Benchmark for C16H18Cl2N2OZn (P-1)

### Volume
| source | value | notes |
|---|---|---|
| r2SCAN+rVV10 | 10.27 Å³/atom | calculated |
| expt. | 11.18 Å³/atom | 293 K, diffraction |